| formula | symmetry | case | method | V/N [Å^3/atom] | observed |
|---|---|---|---|---|---|
| monoclinic YSeS | P21/c, no. 14 | - | r²SCAN+rVV10 | 21.3 | - |
| InBr3 | C2/m | - | r²SCAN+rVV10 | 30.9 | volume 30.33 Å³/atom (diffraction) |
| (HF)3(NF3) | P1 | - | r²SCAN+rVV10 | 10.7 | - |
| monoclinic ThRb2O3 | C2/m, no. 12 | - | HSE06 | 20.3 | - |
| YPt2Cd | Fm-3m | - | r2SCAN | 19.2 | - |
| tetragonal TiScN2 | I41/amd, no. 141 | - | PBEsol | 10.1 | - |
| triclinic ReTe2 | P-1, no. 2 | - | rev-vdW-DF2 | 25.7 | - |
| orthorhombic Be3Cu2Zr | Cmmm, no. 65 | - | r2SCAN | 11.6 | - |
| tetragonal TiNF | P4/nmm, no. 129 | - | r²SCAN+D4 | 10.0 | - |
| rhombohedral CoNdO3 | R-3c, no. 167 | - | r2SCAN | 10.7 | CoNdO3 (Pm-3m): volume 10.72 Å³/atom (diffraction) |
| cubic InTcHo2 | Fm-3m, no. 225 | - | r2SCAN | 22.5 | - |
| monoclinic Al2CN2I4 | C2/m, no. 12 | - | r²SCAN+D4 | 33.7 | - |
| triclinic Cr2Li9F15 | P-1, no. 2 | - | r²SCAN+U | 9.4 | - |
| cubic CaLi2C | Fm-3m, no. 225 | - | r2SCAN | 12.0 | - |
| orthorhombic BaB2Se6 | Cmce, no. 64 | - | r²SCAN+rVV10 | 24.8 | volume 24.85 Å³/atom (diffraction) |
| monoclinic HgLa2S2Br4 | C2/m, no. 12 | - | r2SCAN | 30.2 | - |
| rhombohedral Pd3Na8As | R3m, no. 160 | - | r2SCAN | 26.7 | - |
| orthorhombic TaCaO2N | Pmc21, no. 26 | - | r2SCAN | 12.3 | - |
| YZrSb | I4/mmm | - | r²SCAN+rVV10 | 25.2 | - |
| trigonal SnGe2Cl6 | P-31m, no. 162 | - | r²SCAN+rVV10 | 26.9 | - |
| cubic In2HgS4 | Fd-3m, no. 227 | - | HSE06 | 23.3 | volume 22.57 Å³/atom (diffraction) |
| orthorhombic NaOH | Imm2, no. 44 | - | r2SCAN | 9.8 | NaOH (P21/m): volume 10.98 Å³/atom (diffraction) |
| cubic perovskite HgCsCl3 | - | - | r²SCAN+rVV10 | 29.5 | volume 32.20 Å³/atom (diffraction) |
| monoclinic V2UO8 | C2/m, no. 12 | treated as non-magnetic | r²SCAN+rVV10 | 12.8 | V2UO8 (Pnma): volume 15.90 Å³/atom (diffraction) |